Calculated properties

tetragonal Ag1 Cd3 Pt4 (space group I4/mmm) by HSE12 => calculated band gap 0.0 eV
orthorhombic Au1 P3 Si2 (space group Imm2) by r2SCANh+SOC => calculated band gap 0.3 eV
chalcopyrite ZnSiN2, under an applied pressure of 3 GPa by DFT-PBEsol => calculated band gap 3.2 eV
trigonal Al2 In4 P3 Sb3 (space group P3m1) by HISS => calculated band gap 0.6 eV
MgZn2In2O6 (space group R3m), -2% biaxial strain in the (11-20) plane by HISS => calculated band gap 3.3 eV
hexagonal Cd1 Pd2 Zn6 (space group P-62m) by DFT-HSE06 => calculated band gap 0.0 eV
orthorhombic Nb1 O4 Y1 (space group Cmc21) by DD-r2SCANH => calculated band gap 5.2 eV; vs observed: Nb1 O4 Y1 (C2/c): band gap = 4.4 eV (transmittance)
V6GeSi (space group Pm-3) by HSE12s => calculated band gap 0.0 eV